tetragonal HfNbO4 (P-4m2) by PBE (remark: without LO-TO splitting) -> highest phonon wavenumber at q = 0 (without LO–TO splitting) 644 cm-1
L10 PdPt by PET-OMat-S (machine-learned potential) (remark: without LO-TO splitting) -> highest phonon wavenumber at q = 0 (without LO–TO splitting) 200 cm-1
rhombohedral MgPbO3 (R3c) by MACE-MPA-0 (machine-learned potential) (remark: without LO-TO splitting) -> highest phonon wavenumber at q = 0 (without LO–TO splitting) 603 cm-1
tetragonal SrTiO3 (P4mm), on the lattice of BaTiO3 by PBEsol (remark: without LO-TO splitting) -> highest phonon wavenumber at q = 0 (without LO–TO splitting) 562 cm-1; vs experimental value: unstrained SrTiO3 (cubic perovskite, Pm-3m): highest zone-centre phonon = 546.1 cm⁻¹ (single crystal, 300 K, FTIR reflectivity)
trigonal InGa3Se3S (P3m1), at 1 GPa by PBE+D3(BJ) (remark: without LO-TO splitting) -> highest phonon wavenumber at q = 0 (without LO–TO splitting) 319 cm-1
rock salt InAs (Fm-3m) by RPBE (remark: without LO-TO splitting) -> highest phonon wavenumber at q = 0 (without LO–TO splitting) 100 cm-1; vs experimental value: InAs (F-43m): highest zone-centre phonon = 217 cm⁻¹ (at room temperature, by Raman scattering)
B2 CoFe (Pm-3m), at 3 GPa by PBEsol (remark: without LO-TO splitting) -> highest phonon wavenumber at q = 0 (without LO–TO splitting) 263 cm-1
C, sheet, +0.8% biaxial strain in its plane by AM05 (remark: without LO-TO splitting) -> highest phonon wavenumber at q = 0 (without LO–TO splitting) 1561 cm-1
HfS2, 2D slab by r2SCAN+rVV10 (remark: without LO-TO splitting) -> highest phonon wavenumber at q = 0 (without LO–TO splitting) 331 cm-1
trigonal Sc2InN3 (P-3m1), +1% biaxial strain in the (0001) plane by r2SCAN+D3(BJ) (remark: without LO-TO splitting) -> highest phonon wavenumber at q = 0 (without LO–TO splitting) 629 cm-1
magnesite (MgCO3) (R-3c), +3.6% uniaxial strain along [11-20], other dimensions held by PBE (remark: without LO-TO splitting) -> highest phonon wavenumber at q = 0 (without LO–TO splitting) 1398 cm-1; vs experimental value: unstrained MgCO3 (R-3c): highest zone-centre phonon = 1446 cm⁻¹ (single crystal, Raman)
tetragonal KNa2PS4 (I-42m), on the lattice of KAg2PS4 by PBE (remark: without LO-TO splitting) -> highest phonon wavenumber at q = 0 (without LO–TO splitting) 548 cm-1
Fe3Co7 (Amm2) by SevenNet-0 (machine-learned potential) (remark: without LO-TO splitting) -> highest phonon wavenumber at q = 0 (without LO–TO splitting) 284 cm-1
trigonal MoSi3C4 (P3m1) by MACE-MPA-0 (machine-learned potential) (remark: without LO-TO splitting) -> highest phonon wavenumber at q = 0 (without LO–TO splitting) 799 cm-1
delta-WN (P-6m2) by PET-OMAD-S (machine-learned potential) (remark: without LO-TO splitting) -> highest phonon wavenumber at q = 0 (without LO–TO splitting) 471 cm-1
rhombohedral MgPbCSe (R3m) by MACE-MPA-0 (machine-learned potential) (remark: without LO-TO splitting) -> highest phonon wavenumber at q = 0 (without LO–TO splitting) 446 cm-1